Computed values

We ran r²SCAN on Ir3CuAl6 (P3m1) (-1% biaxial strain in the (0001) plane) and found that its density of states within about 0.2 eV of the Fermi level is 0.360 states/eV per atom, its energy relative to the unstrained cell is 2.940 meV/atom and its mean in-plane stress, positive in tension is -3.145 GPa. We ran GFN1-xTB (tight binding) on alpha-gallium(III) oxide (-1.2% equibiaxial strain in (10-10)) and found that its energy relative to the unstrained cell is 1.842 meV/atom and its mean in-plane stress, positive in tension is -2.454 GPa. When In3BN4 (Imm2) is calculated with PET-OMat-S (machine-learned potential), the volume is 13.8 Å³/atom. When TaCu6Al5 (No. 65) is calculated with HSE (remark: doubtful: it includes the strain energy of another functional's geometry), the energy of formation is -0.12 eV/atom. When matlockite-type BaFI (P4/nmm) is calculated with GGA-PBEsol, the lowest optical phonon at the zone centre (negative if imaginary) is 65.95 cm⁻¹, the mean electronic relative permittivity is 3.903, the long-wavelength refractive index (mean over directions) is 1.976 and the birefringence (extraordinary less ordinary index) is -0.049. We ran PBEsol+DMFT on Heusler MnCo2Si and found that its largest lasting moment of a d shell in the paramagnet is 3.276 μB and its largest instantaneous moment of a d shell is 3.481 μB. We ran r²SCAN on KCrF6 (R-3) (spins 120° spiral) and found that its largest spin moment on one atom is 0.849 μB and its energy relative to the parallel start is 0.581 meV per Cr atom. We ran HSE on GaAlPAs (Pmm2) (+2.25% biaxial strain in the (100) plane) and found that its calculated band gap is 1.74 eV. We ran PET-OMat-S (machine-learned potential) on Ir8Ge (No. 139) and found that its energy of formation is 0.08 eV/atom. When SrMnHgGa2 (No. 123) is calculated with PBEsol+DMFT, the largest lasting moment of a d shell in the paramagnet is 1.447 μB, the largest instantaneous moment of a d shell is 2.400 μB and the mass enhancement of the quasiparticles is 3.308. When C9H11NO3 (P1) is calculated with HSE06+BSE, the binding energy of the lowest direct exciton is 1.774 eV, the energy of the lowest bright exciton is 3.169 eV and the refractive index at 589 nm with excitons is 1.800. In the lab, unstrained NpGa3 (Pm-3m) shows an ordered moment of 1.5 μB (for Np, Mössbauer spectroscopy). We ran GGA-PBEsol on NpGa3 (P4/mmm) (+0.75% uniaxial strain along [110]) (remark: not the ground state) and found that its density of states within about 0.4 eV of the Fermi level is 1.718 states/eV per atom, its largest spin moment on one atom is 3.324 μB, its energy relative to the unstrained cell is 0.433 meV/atom and its uniaxial stress, positive in tension is 1.059 GPa. We ran HSE on BaMgAg2Al (No. 119) (+1% strain applied along the [110] axis) and found that its calculated band gap is 0.00 eV. Measurements on unstrained C14H14N4O6 (P-1) find a volume of 9.58 Å³/atom (150 K, diffraction). We ran r²SCAN+D3(BJ) on C14H14N4O6 (P-1) (-1.5% uniaxial strain along [100]) and found that its volume is 8.6 Å³/atom. We ran r²SCAN on ordered Sn0.5Ge0.5AuP2 (No. 121) and found that its energy of formation is -0.01 eV/atom. We ran PET-OMat-S (machine-learned potential) on TaMo3 (Immm) and found that its volume is 16.3 Å³/atom.